Computed values

Calculations on a (0001)-oriented β-silicon nitride surface (4.4 Å slab) with DFT-HSE06 yield a theoretical E$_{gap}$ of 2.40 eV. Experiment gives bulk Si3N4 (amorphous) a band gap of 5.0 eV (298 K). With DFT-PBE, we obtain for CsRb$_{5}$O$_{2}$Br$_{2}$ [I4/mmm] a ΔE$_{f}$ of -1.30 eV per atom. Calculations on a two-dimensional crystal of copper tin oxide CuSnO$_{2}$ [P4mm] (3L) with DFT (LDA) (remark: doubtful) yield a D(E) averaged from about 0.2 eV below to about 0.2 eV above E$_{F}$ of 0.415 states/eV per atom. Calculations on $\mathrm{Pb_{In}}$ (site 5 of 5) in In$_{5}$As$_{3}$Sb$_{2}$ [R3m] (6.67% Pb doping) with PBE+D3(BJ) yield a theoretical highest occupied to lowest unoccupied eigenvalue gap of 0.000 eV. With r²SCAN+D4, we obtain for antimony sulfobromide (SbSBr) [Pnma] a theoretical largest E$_{g}$ near the Fermi energy of 1.933 eV and a theoretical highest occupied to lowest unoccupied eigenvalue gap of 1.933 eV. Experiment gives it an optical gap of 2.2 eV (approximate, light absorption). With rSCAN, we obtain for $\mathrm{Ta_{Nb}}$ in intermetallic NbW$_{4}$ [R$\bar{3}$m] (14.3% Ta doping) a D(E) averaged from about 0.4 eV below to about 0.4 eV above E$_{F}$ of 0.390 states/eV per atom. Calculations on a (11$\bar{2}$0)-oriented MgZnPI surface [P3m1] (8.5 Å slab) with DFT-PBEsol yield an electron affinity (EA) of 4.01 eV. Calculations on a (0001)-oriented surface of sodium (Na) [P6$_{3}$/mmc] (6.2 Å slab) with RPBE (remark: doubtful: it includes the strain energy of another functional's geometry) yield a surface energy σ of 0.18 J/m². Measurements on Na (bcc, Im-3m) find a mean surface energy of 0.273 J/m² (polycrystal, ultrasonic measurement). Calculations on a (110)-oriented intermetallic SrAg$_{2}$ surface [Imma] (6.2 Å slab) with PET-OMAD-S (machine-learned potential) yield a surface energy σ of 0.80 J/m². With DFT (LDA), we obtain for a (11$\bar{2}$0)-oriented hexagonal zinc telluride surface [P6$_{3}$mc] (4.3 Å slab) a theoretical E$_{gap}$ of 2.81 eV. Experiment gives ZnTe (P63mc) an optical gap of 3.13 eV (nanostructure, 1.5 nm, (11-20) face, UV-Vis absorption). With r²SCAN+D3(BJ), we obtain for Ca6Ag6SbAsP4 [P-6] a ΔE$_{f}$ of -0.88 eV per atom. With DFT-r2SCAN, we obtain for a (100)-oriented ferroelectric orthorhombic zirconia surface (5.3 Å slab) an electron affinity (EA) of 3.42 eV. In experiments on ZrO2 (phase not stated), the electron affinity is 2.5 eV.